Calculated properties

MACE-MPA-0 (machine-learned potential) gives tetragonal BaNi2P2 (No. 139) a volume of 18.7 Å³ per atom.
PET-OMat-S (machine-learned potential) predicts that face-centered cubic Co has a volume of 10.9 Å³ per atom. Experiment gives it a volume of 11.13 Å³/atom (diffraction).
DFT-PBEsol gives tetragonal Cs2CdPbBr6 (No. 123) (superlattice with a 2 + 2 repeat) a volume of 37.0 Å³ per atom.
DFT-PBE gives trigonal In2SbAs (No. 156) (superlattice with a 4 + 4 repeat) a volume of 33.0 Å³ per atom.
SevenNet-l3i5 (machine-learned potential) gives tetragonal MgCdZn2O4 (No. 123) (superlattice with a 2 + 2 repeat) a volume of 11.1 Å³ per atom.
PET-MAD-S 1.6 (machine-learned potential) predicts that tetragonal Ga2SbAs (No. 115) (superlattice with a 2 + 2 repeat) has a volume of 25.8 Å³ per atom.
DFT-PBE gives trigonal LuYO3 (No. 156) a volume of 13.2 Å³ per atom.
PET-OMat-S (machine-learned potential) predicts that MnCrRhCo (P4/mmm) (2 + 2 superlattice) has a volume of 12.9 Å³ per atom.
EAM (force field) predicts that FeCoPt3PdNi2 (Pmm2) (2 + 2 superlattice) has a volume of 12.8 Å³ per atom.
DFT-PBE gives rhombohedral ScTlSe2 (No. 166) a volume of 26.6 Å³ per atom.
DFT-PBEsol gives cubic RuCoZnSi (No. 216) a volume of 11.8 Å³ per atom.
DFT-PBEsol gives trigonal ScInB2N4 (No. 156) (superlattice with a 2 + 2 repeat) a volume of 10.2 Å³ per atom.
SevenNet-l3i5 (machine-learned potential) predicts that tetragonal TaO2F (No. 123) has a volume of 15.5 Å³ per atom.
PET-OMAD-S (machine-learned potential) gives monoclinic TaNbTiCN2 (No. 6) (superlattice with a 1 + 1 repeat) a volume of 11.1 Å³ per atom.
DFT-PBEsol gives orthorhombic PbSiCSn (No. 31) a volume of 19.9 Å³ per atom.
DFT-PBEsol gives orthorhombic FeMnPdNi (No. 47) a volume of 12.4 Å³ per atom.
DFT-PBE gives trigonal Cs4PdPtC4 (No. 164) (superlattice with a 2 + 2 repeat) a volume of 30.2 Å³ per atom.
WC predicts that Au has a volume of 17.4 Å³ per atom. Measurements on it find a volume of 16.88 Å³/atom (293 K, diffraction).
PBE+D3 predicts that orthorhombic Li4In2SbAs (No. 51) (superlattice with a 2 + 2 repeat) has a volume of 18.5 Å³ per atom.
DFT-PBEsol gives trigonal AlGaN2 (No. 156) (superlattice with a 1 + 1 repeat) a volume of 10.9 Å³ per atom.
GFN1-xTB (tight binding) gives orthorhombic NbMoSSe3 (No. 25) a volume of 18.3 Å³ per atom.
DFT-PBEsol gives orthorhombic La6LuSc (No. 25) (superlattice with a 1 + 1 repeat) a volume of 32.3 Å³ per atom.
revPBE gives L10 PdPt (P4/mmm) (1 + 1 superlattice) a volume of 15.6 Å³ per atom.
MS2 gives Sn2Pb2Se2TeS (P4/mmm) (1 + 1 superlattice) a volume of 28.2 Å³ per atom.